TaHf<sub>2</sub>C<sub>3</sub> in I4/mmm by GGA-PBEsol → atomic volume 11.8 Å3/atom
CoAl3 in P4/mmm, -1.2% uniaxial strain along [100] by GGA-PBE → atomic volume 14.1 Å3/atom
TiO<sub>2</sub> (titanium(IV) oxide) in Fd-3m by PBE+D2 → atomic volume 24.5 Å3/atom; vs measured: TiO2 (P42/mnm): volume = 10.40 Å³/atom (diffraction)
TiNbBa<sub>2</sub>O<sub>6</sub> in P4/mmm by DFT-LDA → atomic volume 12.8 Å3/atom
Mo3Al8 in C2/m by GGA-PBEsol → atomic volume 14.8 Å3/atom
GeSiC2 in P-6m2, +0.5% uniaxial strain along [0001] by PBEsol+D3(BJ)-ATM → atomic volume 14.0 Å3/atom
BeLaSbO in P4/nmm by MACE-MPA-0 (machine-learned potential) → atomic volume 19.8 Å3/atom
Ag<sub>7</sub>CuO<sub>4</sub> in R-3m, +1% isotropic strain within the (10-10) plane by CHGNet 0.3.0 (machine-learned potential) → atomic volume 18.0 Å3/atom